Simulation summary

Within HSE06@PBE, chalcopyrite GaInP₂ is found to have a computed direct gap E_g,dir of 1.949 eV. When Ga0.5In0.5P (alloy, F-43m) is measured, the band gap is 1.9 eV (298 K, direct, random alloy (disordered Ga/In)). rock-salt ZnO (Fm-3m) was studied in PBE+D3(BJ) (remark: doubtful), where its hole conductivity effective mass (directional harmonic mean) equals 0.766 m0. Measurements on ZnO (wurtzite, P63mc) find a hole mass of 0.59 m_e. Within DFT-LDA, TaNbAsP (Imm2) is found to have a cell volume per atom of 16 Å3/atom. CoFe₂Ni₂Pt₃ (Pmmm, #47) was studied in MACE-MPA-0 (machine-learned potential), where its shear modulus (VRH average) equals 99.59 GPa, its Hill Young's modulus E_H equals 259.7 GPa, its Poisson's ratio (Voigt–Reuss–Hill average) equals 0.304, its polycrystalline longitudinal sound velocity equals 5.076 km s⁻¹, its speed of sound (shear waves, polycrystal) equals 2.695 km s⁻¹ and its θ_D from elastic constants equals 379.2 K. HfZrO4 (P21212) was studied in HSE06@PBE, where its computed direct gap E_g,dir equals 6.377 eV. Al₃As₃InP (Pm, #6) (-2.4% uniaxial strain along [001]) was studied in DFT (PBEsol), where its maximum first-shell Al–neighbour separation r_max equals 2.477 Å and its mean ε_trans equals 0.653 %. Within rev-vdW-DF2, B₂NP (P6̄m2, #187) is found to have a cell volume per atom of 12 Å3/atom. HfO₈Ti₃ (Cm, #8) (+2% biaxial strain in the (100) plane) was studied in GFN1-xTB (tight binding), where its conduction-band effective mass equals 2.91 m0. CdMnO3 (I4/mcm) was studied in DFT (PBE) (remark: doubtful: it includes the strain energy of another functional's geometry), where its heat of formation equals -1.4 eV/atom. RuSi₂ (Fm3̄m, #225) was studied in DFT (PBE), where its DOS at the Fermi level equals 0.908 states/eV per atom. Within MACE-MPA-0 (machine-learned potential), tungsten phosphide (F4̄3m, #216) is found to have a cell volume per atom of 20 Å3/atom. As measured, WP (Pnma) has a volume of 14.39 Å³/atom (diffraction). Within DFT-LDA, TaNbCo6 (P4/mmm) is found to have a D(E) averaged from about 0.2 eV below to about 0.2 eV above E_F of 0.990 states/eV per atom. Within DFT (r2SCAN), NiInSn (F-43m) is found to have a computed electronic band gap of 0.0 eV. Within PET-OMat-S+D3(BJ) (machine-learned potential), 1T-hafnium diselenide (+1% biaxial strain in the (0001) plane) (remark: without LO-TO splitting) is found to have a highest-frequency Γ mode without LO–TO splitting of 216 cm⁻¹. Within DFT (PBE), Ag₃Cu₉Sn₄ (Pm, #6) (+4.5% uniaxial strain along [001]) is found to have a maximum first-shell Sn–neighbour separation r_max of 3.199 Å and a mean ε_trans of -1.490 %. BCSi (P6̄m2, #187) (on the lattice of GaBC) was studied in DFT (PBE), where its D(E) averaged from about 0.2 eV below to about 0.2 eV above E_F equals 0.273 states/eV per atom and its mean carrier speed at the Fermi energy equals 10.32 10⁵ m/s.